Q: What does r2SCAN give for BaMgSe2 in Pmmn?
A: The effective mass of electrons is 0.49 mₑ.

Task: estimate the PBEsol result for orthorhombic CsPbBr3 in Pnma.
Answer: mean atomic volume 36.7 Å3/atom
In experiments on it, the volume is 39.83 Å³/atom (diffraction).

Q: What does SevenNet-l3i5 (machine-learned potential) give for Heusler TiCo2Al in Fm-3m (+2% uniaxial strain along [110], other dimensions held) (remark: without LO-TO splitting)?
A: The highest phonon wavenumber at q = 0 (without LO–TO splitting) is 257 cm⁻¹.

Q: What does r2SCAN give for AgMgRhH6 in F-43m (remark: without LO-TO splitting)?
A: The highest phonon wavenumber at q = 0 (without LO–TO splitting) is 2018 cm⁻¹.

Task: estimate the WC result for MgCdSe2 in P-4m2 (-2.4% biaxial strain in the (001) plane).
Answer: mean atomic volume 26.7 Å3/atom

Q: What does PET-OMAD-S (machine-learned potential) give for PtAl4Si in R-3m?
A: The G_H is 41.84 GPa, the Young's modulus E in the Hill approximation is 110.1 GPa, the second-order elastic constant C11 is 163.7 GPa, the second-order elastic constant C12 is 78.76 GPa, the second-order elastic constant C13 is 58.79 GPa and the second-order elastic constant C33 is 178.9 GPa.

Q: What does optB88-vdW give for SnPt2S4Se2 in P3m1?
A: The effective mass of electrons is 0.51 mₑ.

Task: estimate the r2SCAN result for CuGeAs2 in I-42d (remark: without LO-TO splitting).
Answer: highest phonon wavenumber at q = 0 (without LO–TO splitting) 257 cm⁻¹

Task: estimate the optB88-vdW result for LaAgCdP2 in P3m1.
Answer: mean atomic volume 23.2 Å3/atom

Task: estimate the optPBE-vdW result for Ga5PBi3Sb in Imm2.
Answer: mean atomic volume 30.4 Å3/atom

Q: What does PBEsol give for ordered Ta0.5Nb0.5WC in Pm?
A: The mean atomic volume is 13.0 Å3/atom.

Q: What does r2SCAN give for InZnRhO4 in Imma?
A: The directional harmonic mean hole mass ⟨1/m_h*⟩⁻¹ is 2.101 mₑ and the Γ-point frequency of the computational cell's topmost phonon branch is 621.9 cm⁻¹.

Q: What does optB86b-vdW give for W5MoSi2 in P-4m2 (on the lattice of V5MoSi2)?
A: The DOS near E_F (about ±0.2 eV) is 0.379 states/eV per atom.

Q: What does HSE12+SOC give for Hg2Zn3S2Te3 in Imm2 (-2% uniaxial strain along [100])?
A: The calculated smallest direct gap is 0.730 eV, the strain energy per atom is 2.192 meV/atom and the uniaxial stress (tension positive) is -1.296 GPa.

Task: estimate the HSE06 result for Ba2Zn2SiIn in P-6m2.
Answer: E_f -0.35 eV per atom

Q: What does rev-vdW-DF2 give for ordered SnS0.375Se0.125Te0.5 in R-3m?
A: The mean atomic volume is 29.7 Å3/atom.

Q: What does r2SCAN give for Mo2Sn3Sb in Fmm2?
A: The mean atomic volume is 20.7 Å3/atom.

Task: estimate the MS-B86bl result for TiCuZnSn in Pmmm.
Answer: DOS near E_F (about ±0.2 eV) 0.415 states/eV per atom and mean carrier speed at the Fermi energy 4.919 10⁵ m/s

Task: estimate the HSE06 result for Cu4PtAl5 in P4/mmm.
Answer: lowest ω_opt(Γ) (< 0 if imaginary) 64.50 cm⁻¹

Q: What does r2SCAN give for ordered HfSn0.5Ge0.5O4 in Cmm2?
A: The E_f is -2.74 eV per atom.

Task: estimate the LDA result for TiBiTe2 in P-6m2.
Answer: lowest ω_opt(Γ) (< 0 if imaginary) 33.76 cm⁻¹

Q: What does r²SCAN+D3(BJ) give for YHfNO2 in I212121?
A: The effective mass of electrons is 0.57 mₑ.

Q: What does r2SCAN give for Au5GaSb in P4/mmm?
A: The calculated E_gap is 0.00 eV.

Task: estimate the TM result for Ni3ZnC in Pm-3m.
Answer: DOS near E_F (about ±0.4 eV) 0.702 states/eV per atom

Task: estimate the optPBE-vdW result for Sc2In2S in R-3m.
Answer: DOS near E_F (about ±0.2 eV) 0.689 states/eV per atom

Task: estimate the HSE06 result for ordered PtI0.5Br1.5 in P1 (remark: doubtful: it includes the strain energy of another functional's geometry).
Answer: energy of mixing ΔE_mix (reference states: PtI2 and PtBr2, both in space group P21/c) 4.583 meV/atom

Task: estimate the HISS+SOC result for Ge6S2SeTe3 in C2/m.
Answer: calculated smallest direct gap 0.569 eV

Task: estimate the HISS result for ScMnCuPt in F-43m.
Answer: B_0 119 GPa

Task: estimate the HSE06 result for Y6ZnAg in I4/mmm.
Answer: B_0 44 GPa

Task: estimate the HSE06 result for Ba4BiAsO8 in Cmmm (same cell size and shape as Ba4BiSbO8).
Answer: calculated E_gap 2.48 eV

Q: What does r²SCAN+D4 give for Li5NBr2 in Immm (external pressure of 12 GPa)?
A: The mean atomic volume is 13.2 Å3/atom.

Task: estimate the HSEsol result for Au2Ge2BiSb in Pm (uniaxial strain ε = +0.5% along [001]) (remark: doubtful: it relaxed to a cell whose proportions differ from the given one's by over 8%).
Answer: mean atomic volume 22.0 Å3/atom